| formula | space group | system | theory | atomic volume [Å^3/atom] | experimental value |
|---|---|---|---|---|---|
| K3PS3 | R3m | - | AM05 | 28 | - |
| Ga<sub>2</sub>Al<sub>2</sub>P<sub>3</sub>N | R3m | - | rev-vdW-DF2 | 18 | - |
| cubic double perovskite Sr<sub>2</sub>AlTaO<sub>6</sub> | - | +2.4% uniaxial strain along [001] | BEEF-vdW | 12 | - |
| AuInSb<sub>2</sub> | Pmm2 | - | LDA | 23 | - |
| Sr<sub>2</sub>MgLi | P4mm | - | HSE | 38 | - |
| ordered Ca<sub>2</sub>NCl<sub>0.5</sub>I<sub>0.5</sub> | P-6m2 | at 4 GPa | GGA-PBEsol | 19 | - |
| Al<sub>2</sub>CO | R-3m | +3% biaxial strain in the (11-20) plane | HSE | 10 | - |
| LuCo2Ge2 | I4/mmm | - | GGA-PBEsol | 15 | - |
| BaRh<sub>6</sub>Si<sub>4</sub> | P-6m2 | - | HSE | 15 | - |
| SrIrGe<sub>2</sub> | R-3m | - | MACE-MPA-0 (machine-learned potential) | 22 | - |
| ordered Mg<sub>0.25</sub>Hg<sub>0.75</sub>S<sub>0.5</sub>Te<sub>0.5</sub> | Pm | +1.6% biaxial strain in the (001) plane | GGA-PBEsol | 30 | - |
| ordered TaGe<sub>0.5</sub>Si<sub>1.5</sub> | Cm | - | GGA-PBEsol | 15 | - |
| ScAuCu | Cmcm | - | PET-OMat-S (machine-learned potential) | 18 | - |
| Sr<sub>2</sub>Sc<sub>2</sub>O<sub>5</sub> | C2/m | - | HISS | 15 | - |
| ScGaN2 | P4/nmm | - | PET-OMAD-S (machine-learned potential) | 10 | - |
| CdAl<sub>2</sub>S<sub>4</sub> | I4/m | - | GGA-PBEsol | 22 | CdAl2S4 (I-4): volume = 22.82 Å³/atom (diffraction) |